First-principles data

| Compound | Space group | System | measured | Functional | Result |
|---|---|---|---|---|---|
| hexagonal CaRh3InGe | P-6m2, no. 187 | - | - | GGA-PBEsol | lowest optical phonon at the zone centre (negative if imaginary) -28.41 cm⁻¹ |
| RbSiH2 | C2 | - | - | MS0 | calculated band gap 2.67 eV |
| orthorhombic LaPt5 | Cmmm, no. 65 | - | LaPt5 (CaCu5 type, P6/mmm): band gap = 0 eV (a metal, no gap) | HSE | calculated band gap 0.00 eV |
| trigonal GaAl2P3 | P3m1, no. 156 | uniaxial [0001] strain of -2.4%, laterally clamped | - | GGA-PBEsol | energy relative to the unstrained cell 6.516 meV/atom; uniaxial stress, positive in tension -4.196 GPa |
| monoclinic Mg2NiN2 | C2/m, no. 12 | - | - | GGA-PBEsol | lowest optical phonon at the zone centre (negative if imaginary) 138.5 cm⁻¹ |
| orthorhombic Bi2Te2Se | Immm, no. 71 | - | Bi2Te2Se (kawazulite, rhombohedral tetradymite-type, R-3m): band gap = 0.3 eV (single crystal, 295 K, infrared reflectance with Kramers-Kronig analysis) | HISS | calculated band gap 0.62 eV |
| tetragonal VCo3Al2 | P4/mmm, no. 123 | +2.4% uniaxial deformation along [001] | - | PBEsol+SOC | calculated band gap 0.00 eV |
| tetragonal Sc2GaAlN4 | P4/mmm, no. 123 | at 2.5 gigapascals | - | HSE | calculated smallest direct gap 1.924 eV |